PET-OMat-S (machine-learned potential) gives ordered Ga0.5Al0.5P0.5Sb0.5 (R3m, no. 160) a K_0 of 58 GPa.
LDA gives CeYCo4Si4 (C2/m, no. 12) (biaxial ε_∥ = +1%, (001) plane) a distance from Si to its farthest first-shell neighbor of 2.524 Å and a strain component in the direction normal to (001) of -0.750 %.
PBEsol predicts that wurtzite AlAs (P6_3mc, no. 186) (remark: without LO-TO splitting) has a top zone-centre optical mode of 357 1/cm. As measured, AlAs (zinc blende, F-43m) has a highest zone-centre phonon of 363 cm⁻¹ (Raman).
HSE06@PBE gives monoclinic Na2CO3 (+1% strain applied along the [001] axis) a theoretical direct band gap of 5.909 eV.
r2SCAN gives ordered Cd0.5Zn0.5Si2O5 (Amm2, no. 38) a formation energy from the elements of -2.42 eV atom⁻¹.
PBE gives Ta2Nb4AsP5 (Cm) (-0.5% uniaxial strain along [001]) an a-axis lattice constant of 11.97 Å, a b lattice parameter of 3.359 Å, a lattice constant c of 10.08 Å, a volumetric mass density of 8.227 g/cm^3, a mean nearest-neighbor separation of 2.545 Å and a d_min(P–first shell) of 2.535 Å.
HSE06@PBE gives KGaSe2 (I-42d, no. 122) (biaxial ε_∥ = +2.4%, (001) plane) a theoretical energy gap of 2.38 eV.
PBEsol gives ZrTa2C3 (P-3m1, no. 164) a cell volume per atom of 11.5 Å³ per atom.
optB88-vdW predicts that InN has a cell volume per atom of 16.4 Å³ per atom. When InN (P63mc) is measured, the volume is 15.39 Å³/atom (diffraction).
PBE predicts that ordered NaTa0.5Nb0.5O3 (P4/m, no. 83) has a formation energy from the elements of -2.57 eV atom⁻¹.
RPBE gives TiHf2TaO8 (P2, no. 3) (remark: doubtful: the average over energy may be far from the value at the Fermi level itself, and can even change the other way) an average DOS within approximately ±0.4 eV of the Fermi level of 0.294 states/eV per atom and a spin polarisation of the electronic states near the Fermi level of 79.43 %.
r2SCAN+rVV10 gives Bi2SbGaTe6 (Cm) (-1.5% biaxial strain in the (100) plane) (remark: doubtful) an average DOS within approximately ±0.2 eV of the Fermi level of 0.132 states/eV per atom.
PBEsol predicts that cotunnite (PbCl2) (Pnma) (+0.8% uniaxial strain along [100]) has a wavenumber of the lowest-lying optical phonon at the Brillouin zone centre (negative if imaginary) of 23.04 1/cm, a mean high-frequency relative permittivity of 5.176 and an isotropically averaged refractive index n(λ → ∞) of 2.275. In experiments on unstrained PbCl2 (Pnma), the electronic permittivity is 4.5 (square of refractive index). In experiments on unstrained PbCl2 (cotunnite, Pnma), the refractive index is 2.199 (at 589 nm).
PBEsol gives Fe2Pt3Ni3 (P4mm) (-2% uniaxial strain along [001]) (remark: doubtful) an average lateral strain of 0.702 %.
PET-OMat-S (machine-learned potential) predicts that Mn2ZnS3 (C2/m, no. 12) (C2/m ordering) (remark: not the ground state) has a cell volume per atom of 17.2 Å³ per atom.
MACE-MPA-0 (machine-learned potential) predicts that LiC (P63/mmc) has a cell volume per atom of 12.9 Å³ per atom. In experiments on LiC (Immm), the volume is 11.99 Å³/atom (diffraction).
PBEsol gives ordered In0.5Al1.5O3 (Cm, no. 8) an average electron effective mass of 0.33 mₑ.
PBE predicts that monoclinic K2SnCl6 (remark: doubtful: it includes the strain energy of another functional's geometry) has a formation energy from the elements of -1.51 eV atom⁻¹. In experiments on K2SnCl6 (Fm-3m), the formation enthalpy is -1518 kJ/mol (single crystal, 298 K).
PET-OMat-S (machine-learned potential) predicts that ordered Sn0.25Ge0.75 (P-3m1, no. 164) (+1.6% biaxial strain in (0001), no Poisson relaxation) has a wavenumber of the lowest-lying optical phonon at the Brillouin zone centre (negative if imaginary) of 30.22 1/cm.
PBEsol predicts that ordered Sn0.5Si0.5O2 (Cmmm, no. 65) (biaxial ε_∥ = +1%, (001) plane) has an a-axis lattice constant of 6.338 Å, a b lattice parameter of 6.501 Å, a lattice constant c of 2.937 Å, a volumetric mass density of 5.784 g/cm^3, a mean nearest-neighbor separation of 1.848 Å and a d_min(Si–first shell) of 1.780 Å.
r2SCAN gives ordered Sn0.2Si0.8C (I-4m2, no. 119) a formation energy from the elements of -0.06 eV atom⁻¹.
rev-vdW-DF2 gives Ge2SSe (Pmn21) (-0.5% uniaxial strain along [100]) an energy difference ΔE with respect to the unstrained lattice of 0.023 meV per atom and a uniaxial stress (+ tensile, − compressive) of -0.221 GPa.
optB86b-vdW gives NbVS2Se2 (P3m1, no. 156) (at 1.5 GPa) an average DOS within approximately ±0.2 eV of the Fermi level of 0.654 states/eV per atom, a spin polarisation of the electronic states near the Fermi level of -8.24 % and a largest atomic spin magnetic moment of 0.773 Bohr magnetons.
GLLB-SC gives ordered Ge0.75Si0.25O2 (C2, no. 5) (biaxial ε_∥ = +2%, (001) plane) a theoretical direct band gap of 6.879 eV.
GW (G₀W₀@PBE) predicts that Cs2NaCl3 (P-3m1, no. 164) has a theoretical energy gap of 7.37 eV.
PBE predicts that Co2ReGa (Fm-3m) has a magnetization M of 0.84 μ_B/atom.
SevenNet-l3i5 (machine-learned potential) gives Ta2WN3 (R32, no. 155) a K_0 of 311 GPa.
GW (G₀W₀@PBE) gives YScInN3 (P3m1, no. 156) (biaxial ε_∥ = +1.6%, (10-10) plane) a theoretical energy gap of 1.86 eV.
PBEsol predicts that Hf3Co4Ni2Si6 (F222, no. 22) (biaxial ε_∥ = +0.5%, (001) plane) has a distance from Si to its farthest first-shell neighbor of 2.321 Å and a strain component in the direction normal to (001) of -0.359 %.
PBE gives YScBN3 (P3m1) a cell volume per atom of 10.5 Å³ per atom.
r2SCAN+rVV10 gives beta-H2NiO2 (at 1 GPa) a relative volume variation of -1.348 %.
Tersoff (force field) gives wurtzite Si0.5Ge0.5 (P6_3mc, no. 186) a K_0 of 86 GPa.